First-principles data

At the GGA-PBEsol level, MoZrO5 in I4mm, #107 shows a volume per atom of 19.3 Å^3/atom.
Experimentally, unstrained GaN (P63mc) has a volume of 11.52 Å³/atom (diffraction). At the Tersoff (force field) level, cubic GaN (ε_biax = +2.4% in the (110) plane) shows a volume per atom of 11.7 Å^3/atom.
At the EAM (force field) level, AlCu2Ni in R3m, #160 (remark: doubtful: it relaxed to a cell whose proportions differ from the given one's by over 8%) shows a B_0 of 77 GPa.
At the r²SCAN level, Hf2TiVO8 in Cm (-2% biaxial strain in the (100) plane) shows a volume per atom of 12.8 Å^3/atom.
At the GGA-PBE level, Nb2TaP3 in Immm, #71 (remark: doubtful: it includes the strain energy of another functional's geometry) shows a formation energy from the elements of -0.59 eV atom⁻¹.
Experiment gives TiSi2 (Fddd) a = 4.8, b = 8.27, c = 8.55 Å (quoted from Rosenkranz and Frommeyer, on the paper's own axes). Experiment gives unstrained TiSi2 (Fddd) a density of 4.13 g/cm³ (pycnometry). At the GGA-PBE level, C54 TiSi2 in Fddd (+1.5% biaxial strain in the (010) plane) shows an a-axis length of 4.880 Å, a unit-cell parameter b of 8.251 Å, a unit-cell edge length c of 8.687 Å, a crystal density of 3.951 g/cm3, an average nearest-neighbour interatomic distance of 2.576 Å and a shortest Ti nearest-neighbour distance of 2.593 Å.
At the GGA-PBEsol level, HfTiSi4 in P2/c shows a volume per atom of 14.8 Å^3/atom.
When unstrained GaP (F-43m) is measured, the hole mass is 0.67 m_e (300 K). According to mBJ, GaP in R-3m, #166 (ε_biax = -2.4% in the (10-10) plane) has a hole effective mass (harmonic mean over directions) of 0.315 m_e.